formula, space group, case, functional, result, lab value
B2 TiCo, Pm-3m, -, EAM (force field), bulk modulus 129 GPa, bulk modulus 154 GPa
RuCo3, Cmmm, -, RPBE, density of states within about 0.2 eV of the Fermi level 1.409 states/eV per atom; mean Fermi velocity 2.617 10⁵ m/s; spin polarisation near the Fermi level -41.48 %; largest spin moment on one atom 1.858 μB, -
C5Si, P3m1, +1.5% biaxial strain in the (0001) plane, non-SCC DFTB+LJ (tight binding), "hole mass (harmonic mean over directions) 0.503 m_e; energy relative to the unstrained cell 5.946 meV/atom; mean in-plane stress, positive in tension 7.950 GPa", -
WP (tungsten monophosphide), P-6m2, -, LDA, volume 14.1 Å³ per atom, WP (Pnma): volume 14.39 Å³/atom (diffraction)